{"formula": "Cs2SnI6", "sg": "Fm-3m", "xc": "r2SCAN", "computed band gap [eV]": 0.46}
{"formula": "cubic gold(I) sulfide", "sg": "Pn-3m", "xc": "HSE06@PBE", "computed band gap [eV]": 2.57}
{"formula": "ordered Sn0.5Ge0.5Te", "case": "2D sheet", "xc": "LDA", "computed band gap [eV]": 0.63}
{"formula": "cubic titanium orthosilicate", "sg": "F-43m", "case": "started as I-4", "xc": "GW (G0W0 from LDA)", "computed band gap [eV]": 7.25}
{"formula": "vacancy-ordered double perovskite cesium hexachlorotitanate", "case": "at 6 GPa", "xc": "HSE06", "computed band gap [eV]": 3.48, "experimental value": "Cs2TiCl6 (Fm-3m): optical gap = 2.54 eV (film, optical absorption onset)"}
{"formula": "orthorhombic W4CoAl7", "sg": "Imm2", "xc": "LDA", "computed band gap [eV]": 0.00}
{"formula": "zinc blende Si0.5Ge0.5", "sg": "F-43m", "xc": "HSE06@PBE", "computed band gap [eV]": 1.13, "experimental value": "Si0.5Ge0.5 (alloy, amorphous): optical gap = 1.43 eV (film, hydrogenated a-Si,Ge:H, about 50 at.% Ge, magnetron sputtered, Tauc plot)"}
{"formula": "monoclinic Cd5ZnSSe5", "sg": "Cm", "case": "-1.2% uniaxial strain along [010]", "xc": "r2SCAN", "computed band gap [eV]": 1.10}
{"formula": "BiSbS3", "sg": "R3m", "case": "on the lattice of BiSbSe3", "xc": "PBE+D3", "computed band gap [eV]": 0.45}
{"formula": "rhombohedral Al6As", "sg": "R-3m", "xc": "HSE06", "computed band gap [eV]": 0.00}
{"formula": "monoclinic ordered Hf0.5Ti0.5N", "sg": "Cm", "xc": "PBEsol", "computed band gap [eV]": 0.00}
{"formula": "monoclinic Ga2GeSiO7", "sg": "Cm", "xc": "HSE06@PBE", "computed band gap [eV]": 4.87}
{"formula": "rhombohedral HfZr2WF12", "sg": "R-3m", "case": "-1.5% uniaxial strain along [1-100]", "xc": "optB88-vdW", "computed band gap [eV]": 0.00}
{"formula": "SiO2", "sg": "C2221", "case": "+1% uniaxial strain along [001]", "xc": "GW (G0W0 from PBE)", "computed band gap [eV]": 8.76, "experimental value": "unstrained SiO2 (amorphous, fused silica): band gap = 9.0 eV (298 K)"}
{"formula": "orthorhombic ordered Na0.25Rb0.75H", "sg": "Pmmm", "case": "Pmmm order", "xc": "HSE06@PBE", "computed band gap [eV]": 3.32}
{"formula": "monoclinic In5GaSb6", "sg": "Pm", "case": "+2.4% uniaxial strain along [010]", "xc": "HSE06", "remark": "doubtful: the step to a band edge, which was taken from another method's bands, may not hold here", "computed band gap [eV]": 0.25}